Calculated properties

Task: estimate the r2SCAN+D3(BJ) result for NbSn₂TeS₃Se₂ [Cm].
Answer: average volume per atom 25 Å^3/atom

Q: What does PET-OMat-S (machine-learned potential) give for Mg2Si [Pnma]?
A: The average volume per atom is 20 Å^3/atom.
When Mg2Si (Fm-3m) is measured, the volume is 21.34 Å³/atom (diffraction).